Computed values

We ran SevenNet-l3i5 (machine-learned potential) on Ge2Bi2Te5 (space group Cm) (-1% uniaxial strain along [010]) and found that its cell volume per atom is 33 Å^3/atom.
When Hg2SeTe (space group P3m1) is calculated with Stillinger-Weber (force field), the B_0 is 46 GPa.
When MoSi (space group Cmmm) is calculated with PBE+SOC, the N(E) within ~0.2 eV of E_F is 0.710 states/eV per atom.
When KYO2 (space group R-3m) is calculated with r2SCAN, the softest optical mode frequency at q = 0 (negative if unstable) is 109.3 1/cm.
When ZrGeTiSiS8 (space group I-4m2) (under 10 GPa) is calculated with PBEsol, the computed band gap E_g is 0.0 eV.
When Ge3Si2C3 (space group P3m1) is calculated with r2SCAN+rVV10, the N(E) within ~0.2 eV of E_F is 0.179 states/eV per atom.
We ran PET-MAD-S 1.6+D3(BJ) (machine-learned potential) on TaNbN2 (space group Imm2) and found that its formation energy from the elements is -1.4 eV/atom.
When a two-dimensional crystal of ScSbSe2Te (isotropic in-plane strain of +2%) is calculated with rSCAN, the strain-induced change in total energy is 6.675 meV/atom and the mean in-plane stress (σ_xx + σ_yy)/2 (negative in compression) is 1.838 N/m.
We ran PBE on Au3Ag3Sn2 (space group Amm2) ((001) in-plane biaxial strain of -1.2%) and found that its average of the two in-plane principal stresses (tension taken as positive) is -1.088 GPa.
We ran RPBE on AuCuSn2 (space group P-6m2) ((0001) in-plane biaxial strain of -0.8%) and found that its N(E) within ~0.2 eV of E_F is 0.356 states/eV per atom.
We ran HSE06@PBE on ZrSi3O8 (space group R3m) (under 2 GPa) and found that its computed band gap E_g is 6.1 eV.
We ran LDA on HfTi5N6 (space group P-31m) (using the HfMo5N6 cell parameters) and found that its N(E) within ~0.4 eV of E_F is 0.610 states/eV per atom.
When GaAl2BN4 (space group Cm) is calculated with PBE, the computed band gap E_g is 2.9 eV.
We ran PBE on NbC (space group P63/mmc) (on the lattice of NbN) and found that its N(E) within ~0.2 eV of E_F is 0.231 states/eV per atom.
We ran PET-MAD-S 1.6 (machine-learned potential) on SnSiGe2 (space group P-4m2) and found that its cell volume per atom is 25 Å^3/atom.
We ran PBE on a two-dimensional crystal of GeTe (remark: doubtful) and found that its electron effective mass is 0.11 m_0.
We ran PBEsol on MnAg (space group R-3m) (using the MnCu cell parameters) and found that its N(E) within ~0.2 eV of E_F is 1.158 states/eV per atom, its mean Fermi speed is 3.482 10⁵ m/s, its spin polarization P close to the Fermi level is 21.64 % and its largest atomic spin magnetic moment is 0.334 Bohr magnetons.
When Pd2CoNiGe2Si2 (space group Pm) is calculated with PBEsol, the cell parameter a is 5.435 Å, the cell length b is 3.403 Å, the unit cell dimension c is 5.971 Å, the ρ is 7.998 g/cm^3, the average distance from each atom to its closest neighbor is 2.358 Å and the β (conventional cell) is 90.12 deg.
We ran LDA on TiPS3 (space group R-3) (on the lattice of TiPSe3) and found that its computed band gap E_g is 0.0 eV.
When EuAg5 (space group P6/mmm) ((0001) in-plane biaxial strain of +0.5%) is calculated with PBE, the total magnetic moment per atom is 1.2 μB per atom.
We ran GFN1-xTB (tight binding) on NbMo3S8 (space group Pmm2) (biaxially strained by +2.4% in the (010) plane, cell otherwise fixed) (remark: doubtful: it relaxed to a cell whose proportions differ from the given one's by over 8%) and found that its N(E) within ~0.4 eV of E_F is 0.331 states/eV per atom, its strain-induced change in total energy is 11.08 meV/atom and its average of the two in-plane principal stresses (tension taken as positive) is 3.892 GPa.
When MoSeTe (space group P3m1) ((0001) in-plane biaxial strain of +0.75%) is calculated with PBE0@PBE, the computed E_g (direct) is 1.831 eV.
In experiments on WO3 (P21/c), the volume is 13.22 Å³/atom (diffraction). We ran PBEsol on cubic WO3 and found that its cell volume per atom is 14 Å^3/atom.
When NbSiO4 (space group Cmmm) is calculated with PBEsol, the computed band gap E_g is 0.0 eV.